First-principles data

formula, space group, method, V/N [A^3/atom], experiment
Ca1 Ni2 Zr2, I4/mmm, HISS, 20.1, -
Ag1 Ni1 Y1, Imma, DFT (PBEsol), 17.6, -
Ag1 Ir2 Sn2, P-3m1, DFT (PBEsol), 18.7, -
Ge1 S2, Pnnm, r2SCAN meta-GGA, 22.2, Ge1 S2 (I-42d): volume = 22.88 Å³/atom (diffraction)
ordered Sn2Te0.5S2.5, Cm, rVV10, 26.0, -
N5 Ru1 Ta2 V2, P3m1, PET-OMAD-S (machine-learned potential), 9.6, -
Ag2 Cd1 Zr1, I-4m2, r2SCAN-L, 19.3, -
Al1 As1 B3 N3, Pm, HSE06 hybrid DFT, 10.0, -
Mo1 Ni2 Ti3, P4/mmm, SevenNet-l3i5 (machine-learned potential), 14.3, -
Au4 Rb4 S1 Se2 Te1, Imm2, DFT (PBEsol), 32.6, -
Ba1 Na4 P2, R-3m, DFT (PBEsol), 24.8, -
Al5Sb2As3, Cm, PET-OMAD-S (machine-learned potential), 25.2, -
Pb5S4Se, C2/m, DFT (PBEsol), 26.2, -
ordered Nb0.75Ta0.25, Fm-3m, PET-MAD-S 1.6 (machine-learned potential), 18.2, -
Si2 Ta1 Ti1, Amm2, HSE06 hybrid DFT, 14.8, -
Al2 Ca1 P2, R-3m, r2SCAN meta-GGA, 21.4, -